Compound	Space group	System	Method	Volume [Å³ per atom]	measured
PbTiAs2O8	C2/m	-	MACE-MPA-0 (machine-learned potential)	15	-
monoclinic Ni2CuPtFe	Pm	Pm atomic arrangement with 47% mixed pairs	EAM (force field)	12	-
cubic Ru7Zr	Fm-3m	-	DFT-r2SCAN	14	-
monoclinic Bi2CuF8	C2/m	-	DFT-PBEsol	14	-
Ta3NbO10	Cm	at 8 GPa	TM	12	-
monoclinic C4HN5	P2_1/c	P = 2 GPa	rVV10	11	C4HN5 (P21/c) at ambient pressure: volume 12.52 Å³/atom (110 K, diffraction)
monoclinic Ni2Nb3TaSi4	Cm	-	DFT-HSE06	14	-
Nb5Ir7	Pmm2	at 4 GPa	DFT-PBEsol	15	-
rhombohedral GeC	R3m	-	DFT-PBEsol	12	-
tetragonal Co4Cr3Si	I4/mmm	-	DFT-PBEsol	11	-
monoclinic W2Ge3	C2/m	-	DFT-PBEsol	17	-
cubic Hg3ZnS4	P-43m	-	DFT-PBEsol	24	-